YbH4As2 [#141] / DD-r2SCANH (remark: 4f levels left out) / computed direct band gap: 3.405 eV
cinnabar (HgS) [P3221], at 1.5 GPa / optPBE-vdW / computed direct band gap: 1.207 eV; vs expt.: HgS (P3121) at ambient pressure: band gap = 2.0 eV (red form)
BeCdSiO4 [#82], constrained to the BeCdGeO4 lattice / GW (G0W0@r2SCAN) / computed direct band gap: 5.456 eV
SnBr2 [#62], +3% [001] uniaxial strain / rev-vdW-DF2 / computed direct band gap: 2.331 eV; vs expt.: unstrained SnBr2 (Pnma): band gap = 3.4 eV
double perovskite Ba2YNbO6, under uniaxial strain of +1% in the [111] direction, other dimensions fixed / LDA / computed direct band gap: 2.975 eV; vs expt.: unstrained Ba2YNbO6 (Fm-3m): band gap = 3.8 eV (powder, diffuse reflectance)
Ca2ScNbO6 [#225], constrained to the Sr2ScNbO6 lattice / HSE06 / computed direct band gap: 4.276 eV
C10H2Cl2O2S2 [C2/c] / r2SCAN+rVV10 / computed direct band gap: 0.999 eV
MgHF [#129] / GAM / computed direct band gap: 1.644 eV
InGaMgO4 [#160] / PBEsol / computed direct band gap: 2.209 eV
HfSnPtTe6 [#8] / sX-LDA / computed direct band gap: 0.599 eV
Pb5SnZnSe7 [#160], +2% [0001] uniaxial strain / LDA / computed direct band gap: 0.835 eV
In3ScO6 [#148] / PBEsol / computed direct band gap: 2.170 eV